[a learned potential, harmonic, on a structure that the potential relaxed and DFT didn't] Sc5Se2 (C2/c): lowest Γ-point optical phonon frequency from a machine-learned potential (negative if imaginary) = 75 cm^-1, ML-potential frequency of the top Gamma-point phonon excluding the LO shift = 278 cm^-1, lowest phonon frequency at cell-doubling wavevectors from a machine-learning potential (negative if imaginary) = 39 cm^-1, MLIP minimum phonon frequency ω_min (negative if imaginary, otherwise 0) = 0 cm^-1, upper limit of the phonon spectrum predicted by an ML potential = 283 cm^-1, average vibrational frequency calculated with a machine-learned force field = 171 cm^-1
[a learned potential, harmonic, on a structure that the potential relaxed and DFT didn't] Ga3K2 (I4/mmm, No. 139): lowest Γ-point optical phonon frequency from a machine-learned potential (negative if imaginary) = 45 cm^-1, ML-potential frequency of the top Gamma-point phonon excluding the LO shift = 278 cm^-1, lowest phonon frequency at cell-doubling wavevectors from a machine-learning potential (negative if imaginary) = 19 cm^-1, MLIP minimum phonon frequency ω_min (negative if imaginary, otherwise 0) = 0 cm^-1, upper limit of the phonon spectrum predicted by an ML potential = 278 cm^-1, average vibrational frequency calculated with a machine-learned force field = 117 cm^-1
[a learned potential, harmonic, on a structure that the potential relaxed and DFT didn't] Bi5Ir2O12 (C2/m, No. 12), element: Bi: lowest Γ-point optical phonon frequency from a machine-learned potential (negative if imaginary) = -61 cm^-1, ML-potential frequency of the top Gamma-point phonon excluding the LO shift = 619 cm^-1, lowest phonon frequency at cell-doubling wavevectors from a machine-learning potential (negative if imaginary) = -77 cm^-1, MLIP minimum phonon frequency ω_min (negative if imaginary, otherwise 0) = -77 cm^-1, upper limit of the phonon spectrum predicted by an ML potential = 619 cm^-1
[a learned potential, harmonic, on a structure that the potential relaxed and DFT didn't] PdSc4Zn3 (P4/mmm, No. 123): lowest Γ-point optical phonon frequency from a machine-learned potential (negative if imaginary) = 81 cm^-1, ML-potential frequency of the top Gamma-point phonon excluding the LO shift = 247 cm^-1, lowest phonon frequency at cell-doubling wavevectors from a machine-learning potential (negative if imaginary) = 42 cm^-1, MLIP minimum phonon frequency ω_min (negative if imaginary, otherwise 0) = 0 cm^-1, upper limit of the phonon spectrum predicted by an ML potential = 266 cm^-1, average vibrational frequency calculated with a machine-learned force field = 154 cm^-1
[a learned potential, harmonic, on a structure that the potential relaxed and DFT didn't] double perovskite Ba2MnWO6 (Fm-3m): lowest Γ-point optical phonon frequency from a machine-learned potential (negative if imaginary) = 98 cm^-1, ML-potential frequency of the top Gamma-point phonon excluding the LO shift = 820 cm^-1, lowest phonon frequency at cell-doubling wavevectors from a machine-learning potential (negative if imaginary) = 79 cm^-1, MLIP minimum phonon frequency ω_min (negative if imaginary, otherwise 0) = 0 cm^-1, upper limit of the phonon spectrum predicted by an ML potential = 820 cm^-1, average vibrational frequency calculated with a machine-learned force field = 302 cm^-1; vs experiment: highest zone-centre phonon 810 cm⁻¹ (powder, Raman)
[a learned potential, harmonic, on a structure that the potential relaxed and DFT didn't] perovskite CrO3Tl: lowest Γ-point optical phonon frequency from a machine-learned potential (negative if imaginary) = 73 cm^-1, ML-potential frequency of the top Gamma-point phonon excluding the LO shift = 670 cm^-1, lowest phonon frequency at cell-doubling wavevectors from a machine-learning potential (negative if imaginary) = 60 cm^-1, MLIP minimum phonon frequency ω_min (negative if imaginary, otherwise 0) = 0 cm^-1, upper limit of the phonon spectrum predicted by an ML potential = 677 cm^-1, average vibrational frequency calculated with a machine-learned force field = 346 cm^-1
[a learned potential, harmonic, on a structure that the potential relaxed and DFT didn't] orthorhombic IrSi: lowest Γ-point optical phonon frequency from a machine-learned potential (negative if imaginary) = 90 cm^-1, ML-potential frequency of the top Gamma-point phonon excluding the LO shift = 432 cm^-1, lowest phonon frequency at cell-doubling wavevectors from a machine-learning potential (negative if imaginary) = 47 cm^-1, MLIP minimum phonon frequency ω_min (negative if imaginary, otherwise 0) = -26 cm^-1, upper limit of the phonon spectrum predicted by an ML potential = 463 cm^-1
[a learned potential, harmonic, on a structure that the potential relaxed and DFT didn't] N3ScTi2 (P-3m1, No. 164), element: Ti: lowest Γ-point optical phonon frequency from a machine-learned potential (negative if imaginary) = 210 cm^-1, ML-potential frequency of the top Gamma-point phonon excluding the LO shift = 621 cm^-1, lowest phonon frequency at cell-doubling wavevectors from a machine-learning potential (negative if imaginary) = 131 cm^-1, MLIP minimum phonon frequency ω_min (negative if imaginary, otherwise 0) = 0 cm^-1, upper limit of the phonon spectrum predicted by an ML potential = 656 cm^-1, average vibrational frequency calculated with a machine-learned force field = 413 cm^-1
[a learned potential, harmonic, on a structure that the potential relaxed and DFT didn't] Li4FeSi2O7 (Cc): lowest Γ-point optical phonon frequency from a machine-learned potential (negative if imaginary) = 105 cm^-1, ML-potential frequency of the top Gamma-point phonon excluding the LO shift = 1025 cm^-1, lowest phonon frequency at cell-doubling wavevectors from a machine-learning potential (negative if imaginary) = 75 cm^-1, MLIP minimum phonon frequency ω_min (negative if imaginary, otherwise 0) = 0 cm^-1, upper limit of the phonon spectrum predicted by an ML potential = 1064 cm^-1, average vibrational frequency calculated with a machine-learned force field = 469 cm^-1
[a learned potential, harmonic, on a structure that the potential relaxed and DFT didn't] AgAsS (Pnma, No. 62): lowest Γ-point optical phonon frequency from a machine-learned potential (negative if imaginary) = -10 cm^-1, ML-potential frequency of the top Gamma-point phonon excluding the LO shift = 416 cm^-1, lowest phonon frequency at cell-doubling wavevectors from a machine-learning potential (negative if imaginary) = -4 cm^-1, MLIP minimum phonon frequency ω_min (negative if imaginary, otherwise 0) = -10 cm^-1, upper limit of the phonon spectrum predicted by an ML potential = 421 cm^-1
[a learned potential, harmonic, on a structure that the potential relaxed and DFT didn't] LiNi4Si (Cmmm), element: Ni: lowest Γ-point optical phonon frequency from a machine-learned potential (negative if imaginary) = 172 cm^-1, ML-potential frequency of the top Gamma-point phonon excluding the LO shift = 548 cm^-1, lowest phonon frequency at cell-doubling wavevectors from a machine-learning potential (negative if imaginary) = 94 cm^-1, MLIP minimum phonon frequency ω_min (negative if imaginary, otherwise 0) = 0 cm^-1, upper limit of the phonon spectrum predicted by an ML potential = 550 cm^-1, average vibrational frequency calculated with a machine-learned force field = 264 cm^-1
[a learned potential, harmonic, on a structure that the potential relaxed and DFT didn't] O12V5 (P21/c, No. 14): lowest Γ-point optical phonon frequency from a machine-learned potential (negative if imaginary) = 39 cm^-1, ML-potential frequency of the top Gamma-point phonon excluding the LO shift = 1045 cm^-1, lowest phonon frequency at cell-doubling wavevectors from a machine-learning potential (negative if imaginary) = 9 cm^-1, MLIP minimum phonon frequency ω_min (negative if imaginary, otherwise 0) = 0 cm^-1, upper limit of the phonon spectrum predicted by an ML potential = 1046 cm^-1, average vibrational frequency calculated with a machine-learned force field = 405 cm^-1
[a learned potential, harmonic, on a structure that the potential relaxed and DFT didn't] ordered Hf0.25Ti0.75N (Cmmm, No. 65): lowest Γ-point optical phonon frequency from a machine-learned potential (negative if imaginary) = 157 cm^-1, ML-potential frequency of the top Gamma-point phonon excluding the LO shift = 632 cm^-1, lowest phonon frequency at cell-doubling wavevectors from a machine-learning potential (negative if imaginary) = 117 cm^-1, MLIP minimum phonon frequency ω_min (negative if imaginary, otherwise 0) = 0 cm^-1, upper limit of the phonon spectrum predicted by an ML potential = 634 cm^-1, average vibrational frequency calculated with a machine-learned force field = 382 cm^-1
[a learned potential, harmonic, on a structure that the potential relaxed and DFT didn't] Ag2HgGeSeS3 (Cm): lowest Γ-point optical phonon frequency from a machine-learned potential (negative if imaginary) = 17 cm^-1, ML-potential frequency of the top Gamma-point phonon excluding the LO shift = 396 cm^-1, lowest phonon frequency at cell-doubling wavevectors from a machine-learning potential (negative if imaginary) = 15 cm^-1, MLIP minimum phonon frequency ω_min (negative if imaginary, otherwise 0) = 0 cm^-1, upper limit of the phonon spectrum predicted by an ML potential = 414 cm^-1, average vibrational frequency calculated with a machine-learned force field = 170 cm^-1
[a learned potential, harmonic, on a structure that the potential relaxed and DFT didn't] Rb2Sb3Te6 (C2/m, No. 12): lowest Γ-point optical phonon frequency from a machine-learned potential (negative if imaginary) = 39 cm^-1, ML-potential frequency of the top Gamma-point phonon excluding the LO shift = 181 cm^-1, lowest phonon frequency at cell-doubling wavevectors from a machine-learning potential (negative if imaginary) = 18 cm^-1, MLIP minimum phonon frequency ω_min (negative if imaginary, otherwise 0) = 0 cm^-1, upper limit of the phonon spectrum predicted by an ML potential = 186 cm^-1, average vibrational frequency calculated with a machine-learned force field = 84 cm^-1
[a learned potential, harmonic, on a structure that the potential relaxed and DFT didn't] alpha-BiFeO3: lowest Γ-point optical phonon frequency from a machine-learned potential (negative if imaginary) = 78 cm^-1, ML-potential frequency of the top Gamma-point phonon excluding the LO shift = 695 cm^-1, lowest phonon frequency at cell-doubling wavevectors from a machine-learning potential (negative if imaginary) = 53 cm^-1, MLIP minimum phonon frequency ω_min (negative if imaginary, otherwise 0) = 0 cm^-1, upper limit of the phonon spectrum predicted by an ML potential = 695 cm^-1, average vibrational frequency calculated with a machine-learned force field = 303 cm^-1; vs experiment: highest zone-centre phonon 598.84 cm⁻¹ (R3c, E mode, highest Raman-active mode)
[a learned potential, harmonic, on a structure that the potential relaxed and DFT didn't] GaMg2N4P (Pc, No. 7): lowest Γ-point optical phonon frequency from a machine-learned potential (negative if imaginary) = 168 cm^-1, ML-potential frequency of the top Gamma-point phonon excluding the LO shift = 955 cm^-1, lowest phonon frequency at cell-doubling wavevectors from a machine-learning potential (negative if imaginary) = 129 cm^-1, MLIP minimum phonon frequency ω_min (negative if imaginary, otherwise 0) = 0 cm^-1, upper limit of the phonon spectrum predicted by an ML potential = 1052 cm^-1, average vibrational frequency calculated with a machine-learned force field = 499 cm^-1
[a learned potential, harmonic, on a structure that the potential relaxed and DFT didn't] CsCl-type InY: lowest Γ-point optical phonon frequency from a machine-learned potential (negative if imaginary) = 136 cm^-1, ML-potential frequency of the top Gamma-point phonon excluding the LO shift = 136 cm^-1, lowest phonon frequency at cell-doubling wavevectors from a machine-learning potential (negative if imaginary) = 38 cm^-1, MLIP minimum phonon frequency ω_min (negative if imaginary, otherwise 0) = 0 cm^-1, upper limit of the phonon spectrum predicted by an ML potential = 189 cm^-1, average vibrational frequency calculated with a machine-learned force field = 111 cm^-1
[a learned potential, harmonic, on a structure that the potential relaxed and DFT didn't] AlAu2Pd8 (C2/m, No. 12): lowest Γ-point optical phonon frequency from a machine-learned potential (negative if imaginary) = 79 cm^-1, ML-potential frequency of the top Gamma-point phonon excluding the LO shift = 233 cm^-1, lowest phonon frequency at cell-doubling wavevectors from a machine-learning potential (negative if imaginary) = 27 cm^-1, MLIP minimum phonon frequency ω_min (negative if imaginary, otherwise 0) = 0 cm^-1, upper limit of the phonon spectrum predicted by an ML potential = 240 cm^-1, average vibrational frequency calculated with a machine-learned force field = 147 cm^-1
[a learned potential, harmonic, on a structure that the potential relaxed and DFT didn't] δ1-MoN: lowest Γ-point optical phonon frequency from a machine-learned potential (negative if imaginary) = 509 cm^-1, ML-potential frequency of the top Gamma-point phonon excluding the LO shift = 529 cm^-1, lowest phonon frequency at cell-doubling wavevectors from a machine-learning potential (negative if imaginary) = 132 cm^-1, MLIP minimum phonon frequency ω_min (negative if imaginary, otherwise 0) = 0 cm^-1, upper limit of the phonon spectrum predicted by an ML potential = 590 cm^-1, average vibrational frequency calculated with a machine-learned force field = 340 cm^-1
[a learned potential, harmonic, on a structure that the potential relaxed and DFT didn't] Ag3InZn (P213, No. 198): lowest Γ-point optical phonon frequency from a machine-learned potential (negative if imaginary) = 49 cm^-1, ML-potential frequency of the top Gamma-point phonon excluding the LO shift = 198 cm^-1, lowest phonon frequency at cell-doubling wavevectors from a machine-learning potential (negative if imaginary) = 35 cm^-1, MLIP minimum phonon frequency ω_min (negative if imaginary, otherwise 0) = 0 cm^-1, upper limit of the phonon spectrum predicted by an ML potential = 199 cm^-1, average vibrational frequency calculated with a machine-learned force field = 108 cm^-1
[a learned potential, harmonic, on a structure that the potential relaxed and DFT didn't] Ba2Lu2O5 (Ima2): lowest Γ-point optical phonon frequency from a machine-learned potential (negative if imaginary) = 74 cm^-1, ML-potential frequency of the top Gamma-point phonon excluding the LO shift = 675 cm^-1, lowest phonon frequency at cell-doubling wavevectors from a machine-learning potential (negative if imaginary) = 41 cm^-1, MLIP minimum phonon frequency ω_min (negative if imaginary, otherwise 0) = 0 cm^-1, upper limit of the phonon spectrum predicted by an ML potential = 677 cm^-1, average vibrational frequency calculated with a machine-learned force field = 256 cm^-1
[a learned potential, harmonic, on a structure that the potential relaxed and DFT didn't] MgVO3 (Cmcm): lowest Γ-point optical phonon frequency from a machine-learned potential (negative if imaginary) = 90 cm^-1, ML-potential frequency of the top Gamma-point phonon excluding the LO shift = 1000 cm^-1, lowest phonon frequency at cell-doubling wavevectors from a machine-learning potential (negative if imaginary) = 56 cm^-1, MLIP minimum phonon frequency ω_min (negative if imaginary, otherwise 0) = 0 cm^-1, upper limit of the phonon spectrum predicted by an ML potential = 1073 cm^-1, average vibrational frequency calculated with a machine-learned force field = 418 cm^-1
[a learned potential, harmonic, on a structure that the potential relaxed and DFT didn't] Y2CuGe3 (P6/mmm): lowest Γ-point optical phonon frequency from a machine-learned potential (negative if imaginary) = 26 cm^-1, ML-potential frequency of the top Gamma-point phonon excluding the LO shift = 296 cm^-1, lowest phonon frequency at cell-doubling wavevectors from a machine-learning potential (negative if imaginary) = 16 cm^-1, MLIP minimum phonon frequency ω_min (negative if imaginary, otherwise 0) = 0 cm^-1, upper limit of the phonon spectrum predicted by an ML potential = 300 cm^-1, average vibrational frequency calculated with a machine-learned force field = 158 cm^-1
[a learned potential, harmonic, on a structure that the potential relaxed and DFT didn't] CLaZn (C2/m, No. 12): lowest Γ-point optical phonon frequency from a machine-learned potential (negative if imaginary) = 75 cm^-1, ML-potential frequency of the top Gamma-point phonon excluding the LO shift = 1505 cm^-1, lowest phonon frequency at cell-doubling wavevectors from a machine-learning potential (negative if imaginary) = 39 cm^-1, MLIP minimum phonon frequency ω_min (negative if imaginary, otherwise 0) = 0 cm^-1, upper limit of the phonon spectrum predicted by an ML potential = 1510 cm^-1, average vibrational frequency calculated with a machine-learned force field = 251 cm^-1
[a learned potential, harmonic, on a structure that the potential relaxed and DFT didn't] F4SnZn (Cmc21, No. 36): lowest Γ-point optical phonon frequency from a machine-learned potential (negative if imaginary) = 50 cm^-1, ML-potential frequency of the top Gamma-point phonon excluding the LO shift = 559 cm^-1, lowest phonon frequency at cell-doubling wavevectors from a machine-learning potential (negative if imaginary) = 39 cm^-1, MLIP minimum phonon frequency ω_min (negative if imaginary, otherwise 0) = 0 cm^-1, upper limit of the phonon spectrum predicted by an ML potential = 572 cm^-1, average vibrational frequency calculated with a machine-learned force field = 226 cm^-1
[a learned potential, harmonic, on a structure that the potential relaxed and DFT didn't] NOTi3 (R3c, No. 161): lowest Γ-point optical phonon frequency from a machine-learned potential (negative if imaginary) = 211 cm^-1, ML-potential frequency of the top Gamma-point phonon excluding the LO shift = 614 cm^-1, lowest phonon frequency at cell-doubling wavevectors from a machine-learning potential (negative if imaginary) = 161 cm^-1, MLIP minimum phonon frequency ω_min (negative if imaginary, otherwise 0) = 0 cm^-1, upper limit of the phonon spectrum predicted by an ML potential = 621 cm^-1, average vibrational frequency calculated with a machine-learned force field = 370 cm^-1
[a learned potential, harmonic, on a structure that the potential relaxed and DFT didn't] NaO (Pm-3m): lowest Γ-point optical phonon frequency from a machine-learned potential (negative if imaginary) = 253 cm^-1, ML-potential frequency of the top Gamma-point phonon excluding the LO shift = 253 cm^-1, lowest phonon frequency at cell-doubling wavevectors from a machine-learning potential (negative if imaginary) = 135 cm^-1, MLIP minimum phonon frequency ω_min (negative if imaginary, otherwise 0) = -205 cm^-1, upper limit of the phonon spectrum predicted by an ML potential = 292 cm^-1; vs experiment: NaO (P-62m): highest zone-centre phonon 793 cm⁻¹ (powder, Raman spectroscopy)
[a learned potential, harmonic, on a structure that the potential relaxed and DFT didn't] Mo2O7Zn (P21, No. 4): lowest Γ-point optical phonon frequency from a machine-learned potential (negative if imaginary) = 31 cm^-1, lowest phonon frequency at cell-doubling wavevectors from a machine-learning potential (negative if imaginary) = -7 cm^-1, upper limit of the phonon spectrum predicted by an ML potential = 1012 cm^-1
[a learned potential, harmonic, on a structure that the potential relaxed and DFT didn't] Nb4Si5V2 (Ibam, No. 72): lowest Γ-point optical phonon frequency from a machine-learned potential (negative if imaginary) = 127 cm^-1, ML-potential frequency of the top Gamma-point phonon excluding the LO shift = 467 cm^-1, lowest phonon frequency at cell-doubling wavevectors from a machine-learning potential (negative if imaginary) = 76 cm^-1, MLIP minimum phonon frequency ω_min (negative if imaginary, otherwise 0) = 0 cm^-1, upper limit of the phonon spectrum predicted by an ML potential = 467 cm^-1, average vibrational frequency calculated with a machine-learned force field = 264 cm^-1
[a learned potential, harmonic, on a structure that the potential relaxed and DFT didn't] delta-AuSn, element: Au: lowest Γ-point optical phonon frequency from a machine-learned potential (negative if imaginary) = 55 cm^-1, ML-potential frequency of the top Gamma-point phonon excluding the LO shift = 168 cm^-1, lowest phonon frequency at cell-doubling wavevectors from a machine-learning potential (negative if imaginary) = 31 cm^-1, MLIP minimum phonon frequency ω_min (negative if imaginary, otherwise 0) = 0 cm^-1, upper limit of the phonon spectrum predicted by an ML potential = 183 cm^-1, average vibrational frequency calculated with a machine-learned force field = 95 cm^-1
[a learned potential, harmonic, on a structure that the potential relaxed and DFT didn't] Ga2SbP (I-42d): lowest Γ-point optical phonon frequency from a machine-learned potential (negative if imaginary) = 72 cm^-1, ML-potential frequency of the top Gamma-point phonon excluding the LO shift = 364 cm^-1, lowest phonon frequency at cell-doubling wavevectors from a machine-learning potential (negative if imaginary) = 57 cm^-1, MLIP minimum phonon frequency ω_min (negative if imaginary, otherwise 0) = 0 cm^-1, upper limit of the phonon spectrum predicted by an ML potential = 377 cm^-1, average vibrational frequency calculated with a machine-learned force field = 198 cm^-1